Within DFT (PBEsol), VMoSn3Te10 (space group Cm, #8) is found to have a calculated band-gap energy of 0.00 eV.
Within N12-SX, a (0001)-oriented TiZn3 surface (space group P6_3/mmc, #194) (film thickness 4.3 Å) is found to have a calculated band-gap energy of 0.00 eV.
a (100)-oriented Ba2PbF6 surface (space group Immm, #71) (film thickness 8.6 Å) was studied in HISS, where its calculated band-gap energy equals 6.77 eV.
Experimentally, Sc2MgS4 (Fd-3m) has a band gap of 3.0 eV (powder, 300 K, optical). Within hybrid DFT (HSE06), Sc2MgS4 (space group Fd-3m) is found to have a calculated band-gap energy of 2.62 eV.
Within PBEsol+DMFT, KRuO3 (space group P2_1/c, #14) is found to have a calculated band-gap energy of 0.00 eV.
Within HISS, a (100)-oriented Ca2Pd2Cu surface (space group Immm, #71) (film thickness 6.4 Å) is found to have a calculated band-gap energy of 0.00 eV.
The (100) surface of TaNb2Mo3 (space group Cmm2) (9.6 Å film) was studied in rev-vdW-DF2, where its calculated band-gap energy equals 0.00 eV.
Within GAM, the (010) face of Fe2P2O7 (ferrous pyrophosphate) (space group P2_1/c, #14) (film thickness 4.9 Å) is found to have a calculated band-gap energy of 0.28 eV.
a (11-20)-oriented KAsSeO6 surface (space group P312, #149) (film thickness 9.7 Å) was studied in hybrid DFT (HSE06), where its calculated band-gap energy equals 4.24 eV.
Within HSE12, CaZnPH (space group R-3m) is found to have a calculated band-gap energy of 1.78 eV.
Within hybrid DFT (HSE06), a (110)-oriented Co3Cu2Al8 surface (space group Cmmm, #65) (film thickness 13.1 Å) is found to have a calculated band-gap energy of 0.00 eV.
a (100)-oriented PtGeS surface (space group Pca2_1, #29) (film thickness 5.9 Å) was studied in hybrid DFT (HSE06), where its calculated band-gap energy equals 1.73 eV.
Within TM, a (100)-oriented CaAu2Si2 surface (space group I4/mmm, #139) (film thickness 8.6 Å) is found to have a calculated band-gap energy of 0.00 eV.
Within DFT (LDA), a 2D slab of AlTe (aluminum monotelluride) (space group C2/m, #12) (2-layer) is found to have a calculated band-gap energy of 1.67 eV.
a (010)-oriented CuHgSI surface (space group Pna2_1, #33) (film thickness 8.3 Å) was studied in HISS, where its calculated band-gap energy equals 2.52 eV.
When CuGeO3 (orthorhombic chain germanate, Pmma) is measured, the band gap is 3.5 eV (optical absorption). Within hybrid DFT (HSE06), CuGeO3 (copper germanate) (space group P2_1/c, #14) (remark: doubtful: two programs disagree under PBEsol) is found to have a calculated band-gap energy of 3.33 eV.
MnFe4 (space group P-1) was studied in BEEF-vdW, where its calculated band-gap energy equals 0.00 eV.
a (010)-oriented Th2Al2C3 surface (space group Pnnm, #58) (film thickness 5.8 Å) was studied in optPBE-vdW (remark: doubtful: the gap is so narrow that the bands may be crossed or inverted), where its calculated band-gap energy equals 0.11 eV.
BiSeCl (bismuth selenochloride) (space group P2_1/m, #11) was studied in DD-r2SCANH, where its calculated band-gap energy equals 1.87 eV.
In experiments on ScAl2 (C15 (Cu2Mg type), Fd-3m), the band gap is 0 eV (a metal, no gap). Within mBEEF, ScAl2 (space group P6/mmm, #191) is found to have a calculated band-gap energy of 0.00 eV.
When bulk CuInS2 (tetragonal, I-42d) is measured, the band gap is 1.5 eV (direct). The (11-20) surface of CuInS2 (space group R3m) (7.8 Å film) was studied in N12-SX, where its calculated band-gap energy equals 1.31 eV.
The (100) surface of TiTa2W2Mo4 (space group C2/m) (19.2 Å film) was studied in HISS, where its calculated band-gap energy equals 0.00 eV.
Within hybrid DFT (HSE06), a (11-20)-oriented Mn2Rh3Ge surface (space group P-3m1, #164) (film thickness 6.4 Å) is found to have a calculated band-gap energy of 0.00 eV.
Within r2SCAN+rVV10, the (10-11) surface of CoNi (space group R-3m) (8.5 Å film) is found to have a calculated band-gap energy of 0.00 eV.